Computed values

formula & symmetry & case & theory & cell volume per atom [Å^3/atom] & measured \\
\hline
Sc2RuPt & #123 & under biaxial strain of +2% in the (100) plane & PET-OMAD-S (machine-learned potential) & 16.8 & - \\
YPdAg4 & F-43m & - & hybrid DFT (HSE06) & 19.2 & - \\
MnFeZn4 & #123 & uniaxial strain ∥ [100]: +1.6% & HISS & 14.6 & - \\
PbSi9 & #44 & - & DFT (PBEsol) & 21.5 & - \\
CuCdInS3 & #8 & - & SevenNet-l3i5 (machine-learned potential) & 23.2 & - \\
NiAs-type MgSe & P63/mmc & - & r²SCAN+SOC & 20.6 & - \\
shandite-type Ni3In2Se2 & - & under biaxial strain of -1.5% in the (11-20) plane & r²SCAN+rVV10 & 16.6 & - \\
CuAu-ordered CuAlSe2 & P-4m2 & +1.6% uniaxial strain along [110] & r²SCAN+D3(BJ) & 21.2 & unstrained CuAlSe2 (I-42d): volume = 21.54 Å³/atom (diffraction) \\
Cd5SSeTe3 & R3m & -1.6% uniaxial strain along [0001] & DFT (PBEsol) & 30.7 & - \\
NbNiGe & F-43m & - & TM & 15.4 & - \\
Ni4HgSb & #12 & - & SOGGA11 & 14.9 & - \\
SrAg2S2 & #164 & - & DFT (PBEsol) & 21.3 & - \\
ZrScInAl & #139 & - & hybrid DFT (HSE06) & 20.6 & - \\
CoPt & #129 & - & MS-PBEl & 12.9 & CoPt (P4/mmm): volume = 13.34 Å³/atom (diffraction) \\
palmierite-type Sr3V2O8 & - & - & DFT (LDA) & 13.3 & volume = 14.10 Å³/atom (diffraction) \\
Sr2GeTe2F2 & P-4m2 & - & DFT (r2SCAN) & 26.2 & - \\